Computed values

## hexagonal GaFe$_3$Ta$_2$ (P6$_3$/mmc, hexagonal), (10$\bar{1}$0) surface plane, 8.3 Å film
DFT-r2SCAN results
net moment: 1.1 μB/atom

## monoclinic Al$_4$Ni$_2$NbTa (Cm, monoclinic), (010) surface plane, 5.6 Å film
r²SCAN+rVV10 results
calculated band gap: 0.0 eV

## Mg2Ir5CoB2 (P4/mbm), neutral H interstitial, 40-atom cell, from the pure elements
MACE-MPA-0 (machine-learned potential) results
defect formation energy: 0.2 eV

## BeCdSe2 (I-42d), (110) surface, 6.0 Å film
DFT-HSE06 results
calculated band gap: 3.2 eV

## hexagonal AgPdZr (P6$_3$/mmc, hexagonal), (11$\bar{2}$0) surface plane, 4.7 Å film
DFT-HSE06 results
calculated band gap: 0.0 eV

## tetragonal InZn$_2$AgS$_4$ (I$\bar{4}$2m, tetragonal), sulfur-site arsenic (As$_\text{S}$), 1 in 16
DFT-r2SCAN results
lattice constant a: 5.578 Å
lattice constant c: 11.35 Å
mean distance from the doped site to its 4 nearest neighbours: 2.476 Å
change in volume per atom: 0.678 %

## rhombohedral TiSrSb$_2$ (R$\bar{3}$m, rhombohedral), (11$\bar{2}$0) surface plane, 8.2 Å film
DFT-r2SCAN results
calculated band gap: 0.2 eV

## Pt2AgTe3 (P-3m1), (0001) surface, 10.3 Å film
DFT-r2SCAN results
density of states within about 0.2 eV of the Fermi level: 0.139 states/eV per atom

## monoclinic MoW$_2$S$_4$Te$_2$ (Cm, monoclinic), freestanding sheet, 2 layers
DFT (LDA) results
remark: doubtful
mean electron mass: 0.61 m_e

## monoclinic BiCdRbBr$_2$Cl$_4$ (C2, monoclinic)
DFT-PBEsol results
remark: doubtful
mean electron mass: 0.98 m_e

## orthorhombic PdTa$_2$ (Fmmm, orthorhombic), neutral vacancy on the tantalum sublattice (V$_\text{Ta}$), 27-atom cell
rev-vdW-DF2 results
density of states within about 0.4 eV of the Fermi level: 0.780 states/eV per atom

## hexagonal Sn$_3$Hf$_5$ (P6$_3$/mcm, hexagonal)
DFT-PBEsol results
density of states within about 0.4 eV of the Fermi level: 0.603 states/eV per atom

## Bi4Si3O12 (I-43d), Mo substituting for Si, 1 in 6
r²SCAN+rVV10 results
calculated widest gap near the Fermi level: 2.836 eV
calculated gap between filled and empty levels: 0.991 eV
measured: undoped Bi4Si3O12 (I-43d): optical gap = 4.35 eV (single crystal, transmission cut-off wavelength)

## hexagonal GaAuTi$_4$C$_2$ (P$\bar{6}$m2, hexagonal), (11$\bar{2}$0) surface plane, 7.6 Å film
DFT-r2SCAN results
mean distance to the nearest neighbour: 2.221 Å
distance between the film's outermost nuclei: 6.569 Å
shortest distance between two atoms: 2.011 Å

## tetragonal IrMnHf$_2$ (P4/mmm, tetragonal)
DFT-PBEsol results
bulk modulus: 206 GPa

## tetragonal Ir$_2$Ta$_2$La (I4/mmm, tetragonal), neutral iridium-on-tantalum antisite defect (Ir$_\text{Ta}$), 25-atom cell
DFT-PBEsol results
density of states within about 0.4 eV of the Fermi level: 0.692 states/eV per atom

## trigonal Al$_6$RhIr$_3$ (P3m1, trigonal), neutral vacancy on the aluminum sublattice (V$_\text{Al}$) (site 1 of 6), 30-atom cell, from the pure elements
DFT-PBEsol results
defect formation energy: 3.4 eV

## tetragonal Ni$_9$PdMn$_2$ (P4/mmm, tetragonal), manganese-site iron (Fe$_\text{Mn}$), 25% Fe
DFT-PBEsol results
density of states within about 0.4 eV of the Fermi level: 1.259 states/eV per atom
spin polarisation near the Fermi level: -18.89 %
net spin moment of the cell: 22.73 μB
largest spin moment on one atom: 3.104 μB

## ScCoCuSn (F-43m), neutral Co-on-Sc antisite, 32-atom cell, from the pure elements
AM05 results
remark: doubtful: it includes the strain energy of another functional's geometry
defect formation energy: 2.1 eV

## monoclinic Ga$_2$CuPd$_3$ (C2/c, monoclinic), copper-site gold (Au$_\text{Cu}$), 1 in 4
DFT-PBEsol results
density of states within about 0.4 eV of the Fermi level: 0.261 states/eV per atom

## orthorhombic FeK$_2$C$_4$O$_4$ (Fddd, orthorhombic)
DFT-HSE06 results
calculated widest gap near the Fermi level: 4.732 eV
calculated gap between filled and empty levels: 4.732 eV

## cubic Si$_8$C$_7$Ge (F$\bar{4}$3m, cubic), neutral carbon self-interstitial (C$_\text{i}$), 64-atom cell
DFT-r2SCAN results
net spin moment of the cell: 2 μB
largest spin moment on one atom: 0.314 μB

## tetragonal VLaO$_4$ (I4$_1$/amd, tetragonal), vanadium-site ruthenium (Ru$_\text{V}$), 1 in 6
PBEsol+SOC results
net spin moment of the cell: 0.987 μB
largest spin moment on one atom: 0.595 μB
largest orbital moment on one atom, in size: 0.002 μB

## trigonal Pb$_6$Se$_5$Te (P$\bar{3}$m1, trigonal), lead-site bismuth (Bi$_\text{Pb}$) (site 1 of 3), 1 in 18
DFT-HSE06 results
calculated widest gap near the Fermi level: 0.693 eV
calculated gap between filled and empty levels: 0.000 eV

## Ru4Co4Au (I4/mmm)
HSEsol results
volume: 12 Å³/atom

## orthorhombic SnZnO$_3$ (Pnc2, orthorhombic), (010) surface plane, 15.6 Å film
DFT-r2SCAN results
surface energy: 1.3 J/m2

## rhombohedral Rh$_3$Zr$_2$Si (R$\bar{3}$m, rhombohedral), neutral silicon-on-rhodium antisite defect (Si$_\text{Rh}$), 24-atom cell
DFT-r2SCAN results
remark: doubtful: the result may have an error that comes from the set-up or the analysis
mean outward shift of the defect site's first shell of neighbours: -0.013 Å

## monoclinic Al$_5$Ga$_3$N$_7$As (Cm, monoclinic), neutral vacancy on the gallium sublattice (V$_\text{Ga}$) (site 1 of 3), 32-atom cell, from the pure elements
PET-OMat-S (machine-learned potential) results
defect formation energy: 1.7 eV

## Ni6Zn2Ge, (10-10) film, about 12 Å thick (on the ordered crystal's own axes), with Pt for the outermost Ni
DFT-r2SCAN results
density of states within about 0.2 eV of the Fermi level: 0.731 states/eV per atom

## orthorhombic RhMg$_2$ (Cmcm, orthorhombic), neutral vacancy on the magnesium sublattice (V$_\text{Mg}$) (12-fold site), 36-atom cell
DFT-r2SCAN results
mean outward shift of the defect site's first shell of neighbours: -0.096 Å
largest shift of a host atom: 0.352 Å

## rhombohedral BaNa$_4$As$_2$ (R$\bar{3}$m, rhombohedral)
DFT-HSE06 results
calculated band gap: 1.2 eV

## tetragonal UNCl (P4/nmm, tetragonal), (100) surface plane, 7.6 Å film
DFT-PBEsol results
net moment: 0.7 μB/atom